First-principles data

When Fe2Si8As3P5 (P1) (P1 order with 58% unlike pairs) is calculated with hybrid DFT (HSE06), the E_form is -0.15 eV/atom.
We ran DFT (r2SCAN) on HfZrTiNi4As3P (#6) ((001)-plane biaxial strain: -1%) and found that its volume per atom is 14.9 Å3/atom.
When MoSi4C5 (#160) is calculated with DFT (r2SCAN), the E_form is -0.12 eV/atom.
When C7H5FO2 (#4) is calculated with r2SCAN+rVV10 (remark: doubtful), the hole effective mass (harmonic mean over directions) is 3.281 m_e.
We ran vdW-DF2 on Ni3Cu7 (#12) and found that its DOS within ~0.2 eV of EF is 0.550 states/eV per atom.
We ran MACE-MPA-0 (machine-learned potential) on In3GaAs2Sb2 (#6) and found that its bulk modulus is 45 GPa.
When Fe3Ni2 (#166) is calculated with DFT (r2SCAN), the volume per atom is 11.4 Å3/atom.
We ran hybrid DFT (HSE06) on TiV15 (#221) and found that its calculated bandgap is 0.00 eV.
We ran DFT (PBEsol) on IrCuNi2Al4 (#166) and found that its lowest optical phonon frequency at Γ (imaginary shown as negative) is 84.32 1/cm.
When TaNb3Ni8Cu4 (#42) is calculated with DFT (PBEsol), the DOS within ~0.4 eV of EF is 0.621 states/eV per atom.
We ran DFT (r2SCAN) on Ti2CN (#164) (P-3m1 ordering, 33% unlike pairs) and found that its E_form is -1.31 eV/atom.
When Ru2CuAl6 (#12) (Immm ordering) is calculated with DFT (r2SCAN), the DOS within ~0.4 eV of EF is 0.454 states/eV per atom.
We ran hybrid DFT (HSE06) on Pb3CdS2Se2 (#160) ((11-20)-plane biaxial strain: -0.75%) and found that its calculated lowest direct bandgap is 1.002 eV, its ΔE vs. the undeformed cell is 0.817 meV atom⁻¹ and its average in-plane stress (tensile positive) is -0.627 GPa.
We ran DFT (PBEsol) on CrAu5As (P4/mmm) (remark: not the ground state) and found that its E_form is 0.15 eV/atom.
We ran DFT (PBEsol) on thortveitite-type In2Si2O7 ([001] axis strained by +1.6%, remaining dimensions unchanged) and found that its ΔE vs. the undeformed cell is 1.905 meV atom⁻¹ and its longitudinal stress in uniaxial tension (+) or compression (−) is 3.613 GPa.
We ran r2SCAN+rVV10 on 2H-WS2 (#194) and found that its electron effective mass is 0.53 m_e.
We ran PBEsol+DMFT on RhCo4Ni (P3m1) and found that its maximum long-time d-shell magnetic moment in the paramagnetic phase is 0.847 Bohr magnetons, its largest instantaneous d-shell moment m_inst is 1.642 Bohr magnetons and its m*/m_band is 2.145.
When Zr2Nb2CN3 (#44) is calculated with r2SCAN-L, the DOS within ~0.2 eV of EF is 0.492 states/eV per atom.
We ran DFT (LDA) on 1T-ZrS2 and found that its bulk modulus is 46 GPa. Measurements on it find a bulk modulus of 32.7 GPa (powder, synchrotron XRD without pressure medium).
We ran DFT (PBEsol) on TiS (P63/mmc) and found that its E_form is -1.61 eV/atom. As measured, it has a formation enthalpy of -65 kcal/mol, or -1.41 eV/atom (298 K).
When Mg2GeTe4 (I-42m) (on the lattice of Mg2SiTe4) is calculated with rVV10, the calculated lowest direct bandgap is 0.999 eV.
When Zr8Co6PdPt (#10) is calculated with EAM (force field) (remark: without LO-TO splitting), the highest phonon wavenumber at q = 0 (without LO–TO splitting) is 240 1/cm.
When Cs2UO2Cl4 (#12) ((001)-plane biaxial strain: +1.5%) is calculated with r2SCAN+D4, the ΔE vs. the undeformed cell is 0.973 meV atom⁻¹ and the average in-plane stress (tensile positive) is 0.344 GPa.
When SrPdZnAs2 (#119) is calculated with DFT (r2SCAN), the volume per atom is 20.6 Å3/atom.
We ran DFT (PBEsol) on Mo4Ru6CoNi (Cm) (+1.5% uniaxial strain along [001]) and found that its DOS within ~0.4 eV of EF is 1.038 states/eV per atom, its ΔE vs. the undeformed cell is 2.921 meV atom⁻¹ and its longitudinal stress in uniaxial tension (+) or compression (−) is 4.675 GPa.
We ran EAM (force field) on Zr8Ni (I4/mmm) (remark: doubtful: it relaxed to a cell whose proportions differ from the given one's by over 8%) and found that its elastic modulus C44 is 66.04 GPa and its VRH Poisson's ratio is 0.375.
When Ti3Co5 (#123) is calculated with PET-OMat-S (machine-learned potential), the lowest optical phonon frequency at Γ (imaginary shown as negative) is 89.57 1/cm.
When Sn4CSi3 (#38) is calculated with GFN1-xTB (tight binding), the lowest optical phonon frequency at Γ (imaginary shown as negative) is -46.07 1/cm.
We ran DFT (r2SCAN) on SnSi7 (#115) and found that its lowest optical phonon frequency at Γ (imaginary shown as negative) is 83.64 1/cm.
We ran DFT (PBEsol) on Cr5Ir (#123) (under 2 GPa pressure) and found that its relative volume change is -0.704 %.
When ZrNb2MoB4 (#166) (at the lattice parameters of ZrNb2MoC4) is calculated with DFT (r2SCAN), the mean nearest-neighbor separation is 2.237 Å and the ⟨dNN⟩ (B site, 6-fold coordination) is 2.253 Å.
We ran r2SCAN+D3(BJ) on NaHSe (P4/nmm) (remark: doubtful: two programs disagree under rev-vdW-DF2) and found that its calculated lowest direct bandgap is 3.098 eV.